compound  symmetry  case  theory  remark  result  measured
Ag2ZnSiTe4  I-4, no. 82  -  HSE06  -  computed lowest direct bandgap 1.56 eV  -
V-Ni compound VNi  I4_1/amd, no. 141  (213) face  r²SCAN  -  WF 4.02 eV  -
Tb5SiTe4  I4/m, no. 87  -  r2SCAN+rVV10  -  D_calc 7.83 g/cm³; energy relative to competing phases 16 meV per atom; density of states at the Fermi energy 0.45 per eV per atom  -
Sc-Co-Al compound Sc12Co6Al  Im-3, no. 204  -  r²SCAN  -  incompressibility 75 GPa  -
SrGe(PO4)2  C2/c, no. 15  -  r²SCAN  -  formation enthalpy -2.55 eV/atom  -
Li-Ca-Cu compound LiCa2Cu2  Cmmm, no. 65  -  PBEsol  -  computed band gap 0.00 eV  -
TbMn2Ge2 (terbium manganese germanide)  I4/mmm, no. 139  (112) face  r²SCAN  -  WF 4.20 eV  -
Sc3AsTe3  I4_132, no. 214  -  r²SCAN  -  net magnetic moment μ 0.00 μB per atom  -
Zr2CuAl5  P4/mmm  -  r²SCAN  -  incompressibility 116 GPa  -
Mn-Co-Al compound MnCo6Al5  Cmmm, no. 65  (131) face  r²SCAN  -  WF 4.33 eV  -
clinopyroxene ZnSiO3  C2/c  -  r²SCAN  -  formation enthalpy -2.46 eV/atom  formation enthalpy = -1262 kJ/mol (monoclinic, 298 K)
Rb2PdSe2 (rubidium palladium selenide)  Immm, no. 71  -  r²SCAN  with a line 71% as strong at 161 cm⁻¹  position of the strongest Raman peak above 50 cm⁻¹ 191 1/cm  -
VCoGe (vanadium cobalt germanide)  Pnma, no. 62  (100) face  r²SCAN  -  surface formation energy 1.96 J/m²  -
Sn7WO16 (tin tungsten oxide)  Immm, no. 71  (110) face  r²SCAN  -  surface formation energy 1.12 J/m²  -
Zr2Se  Pnma  (102) surface  r²SCAN  -  surface formation energy 1.34 J/m²  -
rock salt TaC  -  dilute F dopant  r²SCAN  -  ΔH_sol(F on C site) -1.95 eV; enthalpy of solution of F substituting for C at the solubility limit 2.01 eV; change in supercell volume on replacing one carbon atom with fluorine 4.8 Å^3  -
Ir4CuB3  Pmmm  -  r²SCAN  -  incompressibility 282 GPa  -
orthorhombic GeSe  -  -  HSE06  -  computed band gap 1.10 eV  band gap = 1.08 eV (indirect)
La2Pd2O5 (lanthanum palladium oxide)  P4_2/m, no. 84  -  HSE06 (on a learned potential's structures, which DFT didn't relax again where its forces were small, with any size correction from that potential's own relaxations, and in HSE06's lattice)  -  copper interstitial migration energy along the most favorable pathway (HSE06) 2.096 eV  -
La2Ga4O9 (lanthanum gallium oxide)  Pbam, no. 55  -  DD-RSH-CAM with spin-orbit coupling  -  computed band gap 5.90 eV  -
Sr3Ga4O9 (strontium gallium oxide)  P-1, no. 2  -  r²SCAN  -  incompressibility 82 GPa  -
Co2FeSi (cobalt iron silicide)  Fm-3m, no. 225  (110) face, slab: large  r²SCAN  -  r²SCAN adsorption energy of H -0.76 eV; r²SCAN adsorption energy of N -0.40 eV; E_ads(H) − E_ads(N) (r2SCAN) -0.366 eV  -
CuTaO3 (copper tantalum oxide)  C2/m, no. 12  -  HSE06  -  computed band gap 2.92 eV  CuTaO3 (R-3c): band gap = 2.23 eV (powder, diffuse reflectance)
KHo2CuSe4 (potassium holmium copper selenide)  Cmcm, no. 63  -  r2SCAN+rVV10  -  volume 24.9 Å³/atom  volume = 25.16 Å³/atom (diffraction)
Zr2TiO6 (zirconium titanium oxide)  P4_2/mnm, no. 136  neutral Zr vacancy defect, in the zirconium-rich limit  r²SCAN  -  defect formation enthalpy ΔHf 15.07 eV  -
Ca5Nb4O15 (calcium niobium oxide)  P-3m1, no. 164  -  r2SCAN+rVV10  -  net magnetic moment μ 0.00 μB per atom  -
ErAsTe  Pnma  -  r²SCAN  4f moments left out  net magnetic moment μ 0.00 μB per atom  -
MnSnI4  C2/m  -  r2SCAN+U  -  shear modulus G 6 GPa; elastic modulus (E) 15 GPa  -
FeSi15(CN2)8N16  P1  -  r2SCAN0  -  volume 13.0 Å³/atom  -
Zr-Ni-Rh compound ZrNi2Rh  P4/mmm, no. 123  (111) face  RPBE  on (111), with the saddle 0.13 eV below the gas  activation barrier Ea for dissociating gaseous H2O on the surface, calculated with the RPBE functional 0.00 eV  -
DyBiTe3 (dysprosium bismuth telluride)  R3m, no. 160  -  the study of doping limits (r2SCAN+rVV10, against HSE06's band edges)  -  upper limit of the Fermi level under n-type doping, measured down from the CBM 0.44 eV; p-type doping limit relative to the valence band maximum -0.03 eV  -
Zr2TaRu5B2 (zirconium tantalum ruthenium boride)  P4/mbm, no. 127  -  r²SCAN  -  volume 13.8 Å³/atom  -